First-principles data

* zinc oxide: PET-MAD-S 1.6 (machine-learned potential) (remark: without LO-TO splitting) ω_max(Γ) 543 cm-1; vs experiment: highest zone-centre phonon = 551.7 cm⁻¹ (single crystal, 10 K, inelastic neutron scattering)
* PbZrNSb (P3m1): PET-OMAD-S (machine-learned potential) (remark: without LO-TO splitting) ω_max(Γ) 595 cm-1